Relaxed structures from a DFT study of interstitial Mo in PbS (Fm-3m)

They can include metastable forms and reference structures, such as a clean host or a free molecule. Learned potentials proposed many of the starting structures, and made any amorphous part.

A periodic cell (MoPb64S64, charge +5, atomic moments summing to 0.8 μB), relaxed in r2SCAN+rVV10:
129
Lattice="-11.8838 0 11.8838 0 11.8838 11.8838 -11.8838 11.8838 0" pbc="T T T"
Pb -5.933 5.955 0.112
Pb -8.921 8.934 0.077
S -5.934 5.951 2.946
S -8.921 8.933 2.907
Pb -2.97 0.016 2.97
Pb -5.921 2.963 2.96
S -2.973 2.986 2.972
Pb -8.931 5.944 3.011
Pb -11.905 8.952 2.951
S -11.887 11.897 2.969
Pb -5.948 0.098 5.945
S -5.945 2.934 5.943
Pb -8.924 3.026 5.931
Pb -2.958 2.963 5.92
Pb -11.847 5.945 5.925
Pb -5.94 5.955 5.939
S -2.942 5.953 5.934
Pb -0.108 5.958 5.931
Pb -14.783 8.932 5.935
S -11.953 8.931 5.935
Pb -8.921 8.943 5.935
S -14.871 11.884 5.95
Pb -11.908 11.915 5.917
Pb -5.934 11.866 5.934
S -8.919 11.955 5.936
Pb -8.922 14.79 5.932
S -11.876 14.886 5.945
S -8.889 6.015 5.963
S -5.992 8.893 5.987
Pb -8.908 0.099 8.91
S -8.912 2.933 8.911
Pb -11.898 2.963 8.934
Pb -5.931 3.026 8.924
Pb -3.009 5.944 8.93
Pb -14.749 5.957 8.924
S -11.915 5.952 8.921
Pb -8.917 5.955 8.915
S -5.968 6.016 8.893
S -14.766 8.941 8.926
Pb -11.856 8.947 8.921
S -8.866 8.892 8.867
Pb -5.936 8.943 8.92
S -2.904 8.931 8.919
Pb -0.075 8.932 8.919
S -11.867 11.886 8.906
Pb -8.922 11.866 8.92
S -17.805 12.017 8.934
Pb -14.781 11.969 8.913
S -5.937 11.955 8.919
Pb -11.954 14.794 8.912
S -8.93 14.795 8.93
Pb -5.933 14.789 8.924
S -14.864 14.885 8.909
S -11.949 17.82 8.933
Pb -17.509 9.271 9.233
Pb -9.248 17.514 9.246
Pb -5.925 5.945 11.844
Pb -11.885 0.016 11.885
Pb -14.85 2.976 11.888
S -11.883 2.986 11.883
Pb -8.935 2.963 11.896
Pb -11.901 5.934 11.9
S -14.88 5.961 11.86
S -8.922 5.952 11.91
S -11.872 8.92 11.872
Pb -8.924 8.948 11.851
S -5.936 8.933 11.947
Pb -2.952 8.951 11.903
S -20.789 11.883 11.868
S -14.854 11.898 11.885
Pb -11.898 11.913 11.897
S -8.906 11.885 11.866
Pb -5.917 11.914 11.906
S -2.969 11.897 11.886
S -17.83 14.887 11.875
Pb -14.84 14.852 11.898
S -11.885 14.869 11.885
S -5.946 14.889 11.875
S -14.872 17.845 11.868
S -8.935 17.82 11.945
S -11.87 20.804 11.87
S -17.814 8.944 11.972
Pb -14.787 8.932 11.952
Pb -17.824 11.971 11.959
Pb -8.915 14.794 11.954
Pb -11.957 17.835 11.955
Pb -8.923 5.955 14.746
Pb -14.838 5.933 14.839
Pb -11.953 8.933 14.787
S -8.926 8.943 14.767
Pb -5.936 8.933 14.778
Pb -20.823 11.915 14.833
Pb -14.842 11.913 14.842
Pb -8.916 11.971 14.779
Pb -17.825 14.794 14.786
Pb -11.9 14.852 14.84
S -17.804 17.819 14.793
Pb -14.783 17.835 14.784
Pb -11.89 2.976 14.85
S -11.86 5.961 14.879
Pb -17.816 8.947 14.887
S -14.868 8.92 14.867
S -17.833 11.885 14.873
S -11.886 11.898 14.854
S -5.951 11.882 14.872
S -20.794 14.889 14.863
S -14.854 14.869 14.854
S -8.909 14.887 14.864
S -11.867 17.845 14.871
S -14.87 20.804 14.868
Pb -9.23 9.271 17.505
Pb -17.491 17.515 17.492
Pb -14.885 8.947 17.816
S -11.976 8.941 17.813
S -14.873 11.886 17.833
Pb -11.959 11.969 17.825
S -8.934 12.017 17.804
S -17.809 14.794 17.809
Pb -14.785 14.794 17.826
S -11.875 14.885 17.83
S -14.79 17.82 17.805
S -20.687 18.032 17.93
S -18.013 20.608 18
Mo -19.312 19.217 19.313
S -20.611 20.606 20.623
S -17.936 18.031 20.692
Pb -14.833 11.915 20.821
S -11.869 11.883 20.79
S -14.863 14.886 20.794

A periodic cell (MoPb27S27, charge +4, atomic moments summing to 1.7 μB), relaxed in r2SCAN+rVV10:
55
Lattice="8.9129 0 -8.9129 0 8.9129 -8.9129 8.9129 8.9129 0" pbc="T T T"
S 8.899 8.904 -14.858
S 11.936 12.04 -14.846
S 14.729 14.761 -14.741
Mo 13.431 13.249 -13.516
S 12.105 14.659 -12.093
S 14.8 12.142 -11.959
S 9.026 5.912 -11.887
S 11.914 8.8 -11.91
Pb 8.935 8.89 -11.887
S 5.966 9.07 -11.882
Pb 5.954 11.891 -11.886
S 8.899 11.88 -11.892
Pb 8.921 14.866 -11.858
Pb 11.9 17.796 -11.889
Pb 6.207 6.226 -11.593
Pb 11.643 11.598 -11.648
S 11.906 5.919 -8.999
Pb 5.963 2.939 -8.859
S 8.92 2.962 -8.927
Pb 8.925 5.92 -8.928
S 2.985 8.913 -8.946
Pb 5.952 8.884 -8.919
S 8.913 8.879 -8.924
Pb 11.896 8.887 -8.944
S 14.849 8.89 -8.898
S 5.96 11.852 -8.916
Pb 8.931 11.859 -8.93
S 11.888 11.877 -8.914
S 8.913 14.816 -8.898
Pb 11.866 14.856 -8.911
Pb 8.923 17.807 -8.91
S 5.942 5.898 -8.807
Pb 11.583 6.235 -6.213
Pb 6.234 11.556 -6.228
Pb 8.87 2.941 -5.958
Pb 2.987 2.973 -5.954
Pb 0.024 5.947 -5.969
S 2.921 6.012 -6.038
Pb 2.941 8.88 -5.978
S 5.949 8.861 -5.95
S 11.872 9.026 -5.978
S 8.916 11.86 -5.968
Pb 5.949 0.01 -5.938
S 5.936 2.93 -5.946
Pb 5.926 5.924 -5.93
S 8.821 5.918 -5.923
Pb 8.915 8.887 -5.946
Pb 0.059 2.927 -2.956
S 2.966 2.86 -3
Pb 2.982 5.923 -2.98
S 8.945 8.908 -2.992
S 6.059 6.071 -2.922
Pb 5.988 8.905 -2.931
Pb 2.961 2.924 -0.078
Pb 5.973 5.947 -0.042

A periodic cell (MoPb27S27, charge +5, net moment 1 μB), relaxed in HSE06:
55
Lattice="8.9129 0 -8.9129 0 8.9129 -8.9129 8.9129 8.9129 0" pbc="T T T"
S 8.891 8.913 -14.847
S 11.929 12.199 -14.814
S 14.609 14.643 -14.621
Mo 13.37 13.165 -13.369
S 12.129 14.643 -12.119
S 9.036 5.909 -11.898
Pb 11.874 5.962 -11.872
S 11.889 8.83 -11.887
Pb 8.927 8.894 -11.882
S 5.953 9.111 -11.871
Pb 5.955 11.886 -11.872
S 8.924 11.867 -11.875
S 14.813 12.194 -11.923
Pb 6.251 6.284 -11.576
Pb 11.591 11.547 -11.594
S 11.904 5.902 -9.029
S 8.914 2.955 -8.912
Pb 8.916 5.94 -8.911
Pb 2.935 5.973 -8.883
S 2.98 8.911 -8.939
Pb 5.944 8.895 -8.9
S 8.911 8.884 -8.915
Pb 11.883 8.891 -8.929
S 14.843 8.917 -8.887
S 5.95 11.867 -8.901
Pb 8.911 11.866 -8.915
S 11.877 11.86 -8.926
S 8.915 14.818 -8.911
Pb 8.913 17.812 -8.913
Pb 5.977 2.933 -8.824
S 5.928 5.906 -8.796
Pb 11.576 6.283 -6.249
Pb 6.234 11.547 -6.234
S 2.846 6.084 -6.061
Pb 8.817 2.933 -5.98
Pb 0.029 5.974 -5.979
Pb 5.954 5.962 -5.953
Pb 2.909 8.88 -6.003
S 11.872 9.107 -5.957
S 8.902 11.86 -5.95
Pb 11.868 11.88 -5.958
Pb 5.933 0.02 -5.934
S 5.942 2.874 -5.943
S 8.792 5.905 -5.923
S 5.941 8.83 -5.936
Pb 8.897 8.891 -5.943
Pb 2.98 0.019 -2.98
S 2.969 2.874 -2.973
S 8.937 8.919 -2.983
Pb 0.089 2.935 -2.938
Pb 8.884 5.977 -2.936
S 6.069 6.086 -2.851
Pb 6.003 8.883 -2.913
Pb 2.933 2.93 -0.097
Pb 5.978 5.975 -0.032

A periodic cell (MoPb27S27, charge +4, net moment 2 μB), relaxed in HSE06:
55
Lattice="8.9129 0 -8.9129 0 8.9129 -8.9129 8.9129 8.9129 0" pbc="T T T"
S 8.887 8.898 -14.83
S 11.876 12.082 -14.843
S 14.633 14.695 -14.617
Mo 13.358 13.142 -13.395
S 12.122 14.683 -12.09
S 9.029 5.912 -11.87
Pb 11.861 5.94 -11.875
Pb 8.909 8.881 -11.879
S 11.892 8.852 -11.869
S 8.934 11.858 -11.854
S 14.834 12.145 -11.881
S 5.959 9.088 -11.846
Pb 6.196 6.228 -11.597
Pb 11.613 11.581 -11.617
S 11.899 5.907 -9.004
S 8.908 2.954 -8.897
Pb 8.899 5.909 -8.909
S 2.973 8.899 -8.918
Pb 5.924 8.881 -8.897
S 8.911 8.879 -8.892
Pb 11.861 8.87 -8.93
S 14.846 8.902 -8.864
Pb 17.806 8.899 -8.91
Pb 8.899 11.845 -8.91
S 11.862 11.85 -8.933
S 5.953 11.851 -8.865
S 8.912 14.819 -8.884
Pb 11.835 14.858 -8.894
Pb 5.937 2.937 -8.847
S 5.93 5.907 -8.775
Pb 11.589 6.226 -6.202
Pb 6.194 11.572 -6.195
S 2.864 6.025 -6.028
Pb 2.898 8.869 -5.992
Pb 8.912 14.861 -5.969
S 5.894 2.909 -5.9
Pb 8.832 2.933 -5.948
Pb 5.923 5.938 -5.937
S 8.792 5.907 -5.902
S 5.937 8.861 -5.917
Pb 8.876 8.871 -5.943
Pb 14.814 8.926 -5.924
S 11.859 9.053 -5.946
S 8.867 11.846 -5.947
Pb 11.875 11.863 -5.93
Pb 0.046 2.934 -2.951
S 2.989 2.9 -2.997
Pb 5.92 2.96 -2.973
S 8.939 8.907 -2.958
Pb 11.88 8.921 -2.987
Pb 8.885 5.96 -2.934
S 6.049 6.065 -2.853
Pb 5.976 8.884 -2.913
Pb 2.937 2.93 -0.061
Pb 5.957 5.958 -0.01

A periodic cell (MoPb27S27, charge +3, net moment 3 μB), relaxed in HSE06:
55
Lattice="8.9129 0 -8.9129 0 8.9129 -8.9129 8.9129 8.9129 0" pbc="T T T"
Pb 17.808 14.858 -14.858
S 8.914 8.902 -14.824
Pb 11.842 8.874 -14.836
Pb 8.891 11.856 -14.848
S 14.937 14.95 -14.686
S 11.796 11.803 -14.62
Mo 13.379 13.381 -13.689
S 14.682 12.168 -11.99
S 12.038 14.573 -11.991
S 9 5.906 -11.865
S 11.905 8.726 -11.867
Pb 8.884 8.905 -11.897
Pb 14.845 8.909 -11.852
S 8.809 11.871 -11.881
Pb 11.835 17.792 -11.856
S 5.95 9.061 -11.848
Pb 17.819 11.845 -11.846
Pb 11.68 11.661 -11.654
Pb 6.119 6.128 -11.623
Pb 8.882 5.93 -8.959
Pb 11.851 8.903 -8.953
Pb 5.915 2.968 -8.866
S 8.922 2.961 -8.901
S 11.863 5.973 -8.918
S 2.982 8.915 -8.877
Pb 5.911 8.895 -8.946
S 8.921 8.894 -8.892
S 14.857 8.883 -8.859
Pb 17.797 8.895 -8.919
S 5.983 11.837 -8.914
Pb 8.907 11.865 -8.947
S 8.912 14.831 -8.88
Pb 11.865 14.825 -8.899
S 5.932 5.899 -8.756
S 11.902 11.903 -8.757
Pb 11.6 6.188 -6.223
Pb 6.197 11.612 -6.22
S 3.025 5.872 -5.96
Pb 8.887 8.897 -5.96
S 8.839 11.856 -5.957
Pb 5.923 0.007 -5.93
Pb 2.979 2.982 -5.942
S 5.878 3.034 -5.945
Pb 5.878 5.917 -5.931
S 8.969 5.946 -5.932
S 11.864 8.834 -5.946
S 5.959 8.979 -5.928
Pb 5.928 2.965 -2.973
Pb 2.947 5.907 -2.983
Pb 8.886 5.948 -2.951
S 2.878 2.804 -2.858
S 6.027 6.087 -2.878
S 8.928 8.886 -2.947
Pb 2.908 2.906 -0.017
Pb 5.953 5.969 -0.02

A periodic cell (MoPb27S27, charge +1, net moment 5 μB), relaxed in HSE06:
55
Lattice="8.9129 0 -8.9129 0 8.9129 -8.9129 8.9129 8.9129 0" pbc="T T T"
Pb 11.85 8.899 -14.868
Pb 8.905 11.847 -14.852
S 8.923 8.89 -14.825
S 11.9 11.923 -14.826
S 14.873 14.807 -14.847
Mo 13.302 13.532 -13.412
Pb 8.898 8.901 -11.888
Pb 14.842 8.909 -11.876
S 5.95 9.011 -11.854
S 8.852 11.837 -11.86
Pb 17.805 11.859 -11.858
S 14.79 12.001 -11.927
S 8.977 5.917 -11.834
S 11.872 8.839 -11.846
S 11.872 14.819 -11.844
Pb 11.685 11.675 -11.677
Pb 6.163 6.152 -11.645
S 11.922 5.916 -8.99
S 5.942 11.838 -8.954
S 8.906 2.958 -8.895
Pb 8.892 5.92 -8.913
S 2.978 8.887 -8.881
Pb 5.915 8.901 -8.909
S 8.923 8.898 -8.881
Pb 11.865 8.893 -8.93
S 14.869 8.89 -8.894
Pb 17.804 8.893 -8.911
Pb 2.953 11.85 -8.897
Pb 8.905 11.856 -8.899
Pb 14.86 11.856 -8.913
S 8.929 14.843 -8.874
Pb 11.849 14.837 -8.895
S 5.97 5.916 -8.832
S 11.876 11.833 -8.85
Pb 11.58 6.164 -6.223
Pb 6.125 11.676 -6.119
S 5.951 2.9 -5.956
Pb 14.832 8.889 -5.952
Pb 8.912 14.835 -5.955
Pb 2.975 2.966 -5.914
Pb 5.894 5.895 -5.911
S 8.812 5.918 -5.883
S 2.946 5.961 -5.944
S 5.959 8.831 -5.93
Pb 8.873 8.893 -5.939
S 11.886 8.965 -5.921
S 8.959 11.837 -5.926
Pb 5.912 2.976 -2.981
Pb 2.982 5.896 -2.996
Pb 8.884 5.932 -2.953
Pb 11.856 8.89 -2.973
S 2.937 2.909 -2.948
S 5.962 6.013 -2.933
S 8.909 8.891 -2.935
Pb 5.936 5.932 -0.01

A periodic cell (MoPb27S27, net moment 4 μB), relaxed in HSE06:
55
Lattice="8.9129 0 -8.9129 0 8.9129 -8.9129 8.9129 8.9129 0" pbc="T T T"
S 15.034 14.568 -14.971
S 8.941 8.978 -14.78
S 11.939 12.016 -14.845
Pb 14.216 17.176 -14.275
S 8.919 5.957 -11.872
Pb 8.896 8.947 -11.903
S 11.928 8.911 -11.92
S 8.945 11.924 -11.857
Pb 11.848 11.888 -11.915
S 14.875 11.991 -11.917
Pb 14.804 14.809 -11.879
S 11.862 14.814 -11.822
S 6.062 9.097 -11.698
Pb 14.767 11.971 -9.054
Pb 9.018 17.769 -9.051
Pb 11.847 3.011 -8.987
Pb 8.905 5.936 -8.983
S 5.968 5.953 -8.966
S 2.982 8.934 -8.98
S 14.766 8.894 -8.97
Pb 11.843 14.844 -8.965
S 8.94 2.958 -8.897
S 11.905 5.959 -8.878
Pb 5.944 8.92 -8.905
S 8.889 8.913 -8.904
Pb 11.858 8.944 -8.938
S 5.968 11.89 -8.927
Pb 8.867 11.879 -8.941
S 11.895 11.919 -8.928
S 8.95 14.845 -8.932
Mo 6.951 0.883 -7.005
S 11.637 9.14 -6.051
Pb 5.887 5.934 -5.97
Pb 11.799 5.926 -5.977
Pb 2.977 8.904 -5.973
Pb 8.85 8.936 -5.999
Pb 5.93 11.824 -6.003
Pb 11.858 11.906 -5.995
Pb 8.889 14.851 -6.005
S 5.986 2.881 -5.934
Pb 8.994 3.08 -5.923
S 3.035 6.042 -5.914
S 8.983 6.011 -5.934
S 5.862 8.793 -5.897
S 8.958 11.956 -5.933
Pb 0.01 3.02 -3.018
S 2.981 2.972 -2.961
Pb 5.927 2.976 -3.016
Pb 8.88 5.941 -2.999
Pb 2.95 5.971 -3.022
S 5.954 6.014 -2.996
Pb 5.915 8.89 -3.017
S 8.98 8.936 -2.991
Pb 11.814 8.899 -2.962
Pb 5.924 5.921 -0.022

A periodic cell (MoPb27S27), relaxed in HSE06:
55
Lattice="8.9129 0 -8.9129 0 8.9129 -8.9129 8.9129 8.9129 0" pbc="T T T"
Pb 11.918 11.908 -17.806
S 8.927 8.894 -14.854
Pb 14.826 17.708 -14.855
S 12.127 11.99 -14.798
S 14.65 14.577 -14.682
Mo 12.956 13.725 -13.02
S 14.738 12.039 -12.144
S 9.135 5.985 -11.921
Pb 8.893 8.902 -11.92
S 11.979 8.922 -11.925
S 6.014 8.966 -11.911
S 8.802 11.888 -11.892
Pb 17.817 11.919 -11.917
S 11.908 15.221 -11.763
Pb 11.661 11.646 -11.701
Pb 6.203 6.016 -11.611
S 5.978 11.838 -9.086
S 12.037 5.977 -9.048
Pb 8.945 17.79 -8.961
S 8.941 2.918 -8.92
Pb 8.893 5.928 -8.907
S 3.004 8.932 -8.936
Pb 5.937 8.893 -8.91
S 8.924 8.857 -8.896
Pb 11.911 8.9 -8.908
S 14.881 8.892 -8.927
Pb 14.892 11.811 -8.9
Pb 8.918 11.867 -8.932
Pb 5.953 14.823 -8.901
S 9.019 14.778 -8.943
Pb 2.962 5.898 -8.82
S 6.022 5.906 -8.76
S 11.914 11.884 -8.841
Pb 11.515 6.009 -6.212
S 6.091 2.731 -6.1
Pb 8.882 2.896 -5.996
S 2.797 6.033 -5.97
S 5.945 8.702 -5.956
Pb 2.978 8.928 -5.972
Pb 8.87 8.897 -5.969
S 11.903 8.931 -5.975
Pb 6.03 11.796 -6.041
S 9.083 11.851 -5.96
Pb 11.87 11.884 -5.952
Pb 5.863 5.877 -5.898
S 8.683 5.92 -5.948
Pb 8.877 14.824 -5.946
Pb 2.955 0.192 -3.008
Pb 5.941 2.971 -2.978
Pb 8.861 5.9 -3.023
Pb 3.021 5.962 -2.998
Pb 5.96 8.921 -2.998
S 8.982 8.942 -2.988
S 2.898 3.068 -2.921
S 6.074 6.053 -2.83

A periodic cell (MoPb27S27, charge +6), relaxed in HSE06:
55
Lattice="8.9129 0 -8.9129 0 8.9129 -8.9129 8.9129 8.9129 0" pbc="T T T"
S 8.895 8.917 -14.845
S 12.079 12.119 -14.664
S 14.626 14.684 -14.638
Mo 13.371 13.349 -13.369
S 14.666 12.126 -12.069
S 12.114 14.684 -12.103
S 9.024 5.942 -11.893
Pb 11.865 5.947 -11.863
S 11.9 8.791 -11.896
Pb 8.935 8.906 -11.878
S 5.96 9.048 -11.866
S 8.856 11.903 -11.878
Pb 5.986 11.862 -11.84
Pb 11.553 11.506 -11.559
Pb 6.303 6.323 -11.526
S 11.9 5.936 -9.016
S 5.948 11.905 -8.969
S 8.913 2.956 -8.913
Pb 2.936 5.971 -8.86
Pb 8.916 5.951 -8.911
S 2.982 8.915 -8.933
Pb 5.947 8.907 -8.892
S 8.911 8.876 -8.915
Pb 11.881 8.901 -8.934
S 14.843 8.92 -8.892
Pb 8.912 11.879 -8.915
S 11.88 11.896 -8.86
S 8.916 14.819 -8.91
Pb 8.913 17.816 -8.913
Pb 5.987 2.918 -8.823
S 5.934 5.939 -8.807
Pb 11.523 6.318 -6.301
Pb 6.27 11.506 -6.271
S 2.852 6.057 -6.056
Pb 5.961 0.042 -5.962
S 6.004 2.864 -6.005
Pb 8.817 2.918 -5.989
Pb 5.962 5.947 -5.962
Pb 0.053 5.973 -5.975
Pb 2.916 8.832 -5.995
S 11.867 9.035 -5.96
Pb 11.838 11.851 -5.989
S 8.805 5.939 -5.928
S 5.931 8.792 -5.925
Pb 8.892 8.901 -5.946
S 8.967 11.896 -5.948
Pb 2.952 0.041 -2.953
S 8.932 8.922 -2.984
Pb 0.09 2.921 -2.929
S 2.906 2.863 -2.912
Pb 8.857 5.977 -2.941
S 6.065 6.07 -2.855
Pb 5.991 8.841 -2.924
Pb 2.923 2.916 -0.097
Pb 5.973 5.975 -0.06

A periodic cell (MoPb27S27, charge +2), relaxed in HSE06:
55
Lattice="8.9129 0 -8.9129 0 8.9129 -8.9129 8.9129 8.9129 0" pbc="T T T"
Pb 8.886 11.823 -14.886
Pb 14.867 17.804 -14.885
S 8.948 8.914 -14.833
S 12.059 12.019 -14.837
S 14.603 14.515 -14.609
Mo 12.995 13.215 -13.024
S 14.807 12.073 -12.038
S 9.037 5.925 -11.876
Pb 8.857 8.867 -11.876
S 5.933 9.068 -11.909
Pb 8.885 14.828 -11.853
S 11.924 14.959 -11.881
Pb 6.186 6.168 -11.813
S 11.839 8.941 -11.809
S 8.866 11.827 -11.809
Pb 11.545 11.519 -11.557
S 5.921 11.882 -9.055
S 11.912 5.924 -8.992
S 8.892 2.937 -8.876
Pb 8.873 5.915 -8.889
S 2.982 8.88 -8.882
Pb 5.912 8.875 -8.899
S 8.908 8.873 -8.886
Pb 11.853 8.863 -8.878
S 14.856 8.917 -8.931
Pb 8.866 11.846 -8.874
S 11.826 11.824 -8.881
Pb 14.881 11.824 -8.886
S 8.949 14.797 -8.92
Pb 11.845 14.819 -8.898
S 5.959 5.927 -8.849
Pb 11.772 6.171 -6.187
S 6.068 2.759 -6.058
Pb 6.112 11.801 -6.132
Pb 5.972 5.929 -5.986
S 2.823 6.049 -5.96
Pb 2.938 8.88 -5.986
Pb 8.924 14.845 -5.963
Pb 2.954 2.976 -5.913
S 8.837 5.93 -5.928
S 5.961 8.733 -5.948
Pb 8.861 8.87 -5.934
S 11.929 9.031 -5.912
S 9.059 11.883 -5.91
Pb 2.949 0.038 -2.974
Pb 0.009 2.987 -2.989
S 2.955 3.037 -2.966
Pb 5.909 2.986 -2.975
Pb 3.002 5.897 -3.017
Pb 5.963 8.889 -2.957
S 8.908 8.889 -2.96
S 5.996 6.084 -2.823
Pb 2.986 2.985 -0.013
Pb 5.951 5.94 -0.017
Pb 8.911 8.899 -0.019

A periodic cell (MoPb27S27, charge +2, net moment 4 μB), relaxed in HSE06 with forces of up to 0.17 eV/Å left:
55
Lattice="8.9129 0 -8.9129 0 8.9129 -8.9129 8.9129 8.9129 0" pbc="T T T"
S 11.95 11.975 -14.932
S 8.929 8.904 -14.827
S 14.672 14.608 -14.672
Mo 13.171 13.298 -13.197
S 9.005 5.907 -11.872
Pb 8.879 8.873 -11.885
S 5.947 9.019 -11.867
S 14.921 12.008 -11.929
Pb 8.913 14.861 -11.858
S 11.917 14.991 -11.886
S 11.855 8.988 -11.829
S 8.947 11.818 -11.813
Pb 6.174 6.132 -11.668
Pb 11.582 11.607 -11.586
S 11.899 5.906 -8.997
S 5.919 11.873 -8.973
S 8.891 2.95 -8.881
Pb 8.881 5.92 -8.892
S 2.978 8.876 -8.886
Pb 5.921 8.888 -8.89
S 8.909 8.882 -8.88
Pb 11.856 8.869 -8.899
S 14.856 8.905 -8.907
S 11.831 11.816 -8.948
Pb 14.877 11.841 -8.908
Pb 8.865 11.861 -8.876
S 8.925 14.834 -8.902
Pb 11.849 14.86 -8.926
Pb 8.888 17.793 -8.911
S 5.958 5.932 -8.821
Pb 11.649 6.128 -6.181
Pb 6.099 11.678 -6.111
S 5.989 2.825 -5.976
Pb 8.895 2.923 -5.976
S 2.874 5.999 -5.97
Pb 2.936 8.905 -5.983
Pb 8.935 14.841 -5.956
Pb 2.968 2.975 -5.906
Pb 5.926 5.901 -5.935
S 8.816 5.932 -5.931
S 5.954 8.752 -5.935
Pb 8.863 8.881 -5.947
Pb 14.836 8.909 -5.947
S 11.89 8.998 -5.925
S 8.984 11.875 -5.909
Pb 5.9 2.979 -2.986
S 3.027 3.062 -3.026
Pb 2.989 5.91 -3.001
Pb 5.963 8.91 -2.954
S 8.909 8.877 -2.95
Pb 11.882 8.917 -2.995
Pb 8.9 11.879 -2.985
S 5.988 6.022 -2.872
Pb 2.972 2.964 -0.006
Pb 5.938 5.933 -0.027

A periodic cell (MoPb27S27, charge +2, net moment 2 μB), relaxed in HSE06:
55
Lattice="8.9129 0 -8.9129 0 8.9129 -8.9129 8.9129 8.9129 0" pbc="T T T"
S 12.098 11.836 -14.915
Pb 14.856 17.763 -14.878
S 8.939 8.9 -14.829
S 14.691 14.587 -14.69
Mo 12.989 13.424 -13.296
S 14.737 12.14 -12.085
Pb 8.86 8.891 -11.887
S 11.894 8.997 -11.857
S 5.967 9.057 -11.874
S 9.034 5.915 -11.841
S 8.875 11.852 -11.829
S 12.011 15.01 -11.794
Pb 6.164 6.126 -11.679
Pb 11.581 11.629 -11.614
S 11.855 11.847 -8.956
S 5.915 11.856 -9.021
Pb 5.984 2.913 -8.888
S 8.903 2.954 -8.888
Pb 8.849 5.928 -8.909
S 11.951 5.934 -8.889
S 2.986 8.897 -8.891
Pb 5.91 8.891 -8.902
S 8.916 8.902 -8.88
Pb 11.854 8.892 -8.912
S 14.869 8.899 -8.892
Pb 2.971 11.859 -8.912
Pb 8.866 11.861 -8.893
Pb 5.932 14.837 -8.915
S 8.962 14.828 -8.874
Pb 11.837 14.846 -8.891
Pb 8.892 17.788 -8.922
S 5.978 5.913 -8.81
Pb 11.551 6.168 -6.228
Pb 6.146 11.732 -6.092
S 6.049 2.781 -6.034
Pb 8.874 2.894 -5.989
Pb 2.968 8.869 -5.958
Pb 8.898 14.812 -5.951
Pb 2.961 2.989 -5.908
S 2.903 5.891 -5.881
Pb 5.906 5.902 -5.932
S 8.822 5.946 -5.879
S 5.952 8.74 -5.92
Pb 8.847 8.89 -5.944
S 11.887 8.85 -5.947
S 9.072 11.862 -5.902
Pb 2.951 0.026 -2.978
Pb 0.007 2.968 -2.966
Pb 5.919 2.977 -2.959
S 2.956 3.055 -3.017
Pb 2.957 5.917 -3.002
Pb 8.86 5.95 -2.959
Pb 5.949 8.893 -2.964
S 6.003 6.072 -2.865
S 8.946 8.902 -2.95

A periodic cell (MoPb27S27, charge +2, net moment 4 μB), relaxed in HSE06:
55
Lattice="8.9129 0 -8.9129 0 8.9129 -8.9129 8.9129 8.9129 0" pbc="T T T"
S 12.004 11.891 -14.952
S 8.932 8.908 -14.815
S 14.655 14.605 -14.704
Mo 13.055 13.354 -13.28
S 14.863 12.055 -11.972
Pb 8.871 8.885 -11.879
Pb 14.875 8.925 -11.865
S 5.973 9.038 -11.856
Pb 17.791 11.875 -11.875
S 11.969 15.008 -11.86
S 9.025 5.91 -11.825
S 11.88 9.007 -11.83
S 8.929 11.83 -11.808
Pb 6.158 6.118 -11.689
Pb 11.592 11.624 -11.598
S 11.955 5.91 -9.018
S 11.85 11.825 -8.965
S 5.931 11.863 -8.977
S 8.898 2.958 -8.874
Pb 8.867 5.921 -8.904
Pb 14.825 5.93 -8.925
S 2.99 8.88 -8.885
Pb 5.919 8.892 -8.903
S 8.931 8.89 -8.868
Pb 11.857 8.869 -8.905
S 14.87 8.901 -8.887
Pb 8.866 11.847 -8.878
Pb 14.892 11.833 -8.921
Pb 2.97 11.857 -8.926
S 8.961 14.834 -8.868
Pb 11.843 14.855 -8.908
Pb 8.894 17.801 -8.91
S 5.997 5.921 -8.827
Pb 11.575 6.151 -6.226
Pb 6.111 11.676 -6.097
S 6.007 2.815 -5.981
Pb 8.877 2.904 -5.975
S 2.861 5.945 -5.962
Pb 2.942 8.883 -5.977
Pb 14.824 8.881 -5.951
Pb 8.938 14.833 -5.972
Pb 2.959 2.973 -5.903
Pb 5.898 5.9 -5.922
S 8.773 5.931 -5.866
S 5.957 8.754 -5.915
Pb 8.857 8.88 -5.939
S 11.895 8.949 -5.922
S 9.007 11.875 -5.898
Pb 5.912 2.977 -2.973
S 3.021 3.077 -3.047
Pb 2.978 5.917 -3.005
Pb 11.879 8.934 -2.995
S 6.009 6.044 -2.88
Pb 8.883 5.963 -2.947
S 8.936 8.889 -2.933

A periodic cell (MoPb27S27, net moment 2 μB), relaxed in HSE06 with forces of up to 0.12 eV/Å left:
55
Lattice="8.9129 0 -8.9129 0 8.9129 -8.9129 8.9129 8.9129 0" pbc="T T T"
S 15.037 14.531 -15.001
S 8.661 9.133 -14.864
S 11.973 12.001 -14.814
Pb 14.172 17.122 -14.304
S 8.943 5.977 -11.864
Pb 11.859 5.979 -11.925
S 11.963 8.907 -11.881
Pb 8.893 8.961 -11.872
Pb 11.839 11.887 -11.925
S 14.916 11.992 -11.896
Pb 14.8 14.822 -11.895
S 8.976 11.926 -11.84
S 11.889 14.814 -11.806
S 6.101 9.087 -11.708
Pb 14.794 12.024 -9.109
S 6.001 5.899 -8.975
Pb 8.937 5.958 -9
S 14.79 8.684 -9.028
Pb 0.144 8.928 -8.957
S 3.069 8.94 -8.977
Pb 8.912 11.894 -8.954
Pb 5.92 14.729 -8.952
Pb 11.832 14.853 -8.968
S 9.013 3.02 -8.902
S 11.925 5.956 -8.85
Pb 5.961 8.919 -8.911
S 8.968 8.934 -8.94
Pb 11.857 8.95 -8.914
S 6.025 11.814 -8.891
S 11.955 11.935 -8.895
S 8.961 14.876 -8.916
Mo 6.677 0.857 -7.131
Pb 8.951 3.08 -5.974
Pb 5.87 5.932 -5.968
Pb 11.773 5.913 -5.979
Pb 2.931 8.9 -5.968
Pb 8.826 8.948 -5.983
S 11.555 9.148 -6.006
Pb 5.917 11.801 -6.015
Pb 11.839 11.921 -5.995
Pb 8.885 14.857 -6.014
S 6.064 2.815 -5.881
S 3.013 6.039 -5.89
S 8.956 6.091 -5.925
S 5.728 8.75 -5.917
S 9.007 12.044 -5.906
Pb 5.935 2.94 -3.007
Pb 0.025 3.028 -3.015
S 5.988 6.024 -3.024
Pb 8.879 5.967 -2.989
Pb 5.925 8.883 -3.037
Pb 11.811 8.909 -2.951
S 8.995 8.951 -2.96
S 3.015 2.964 -2.943
Pb 2.947 3.004 -0.08
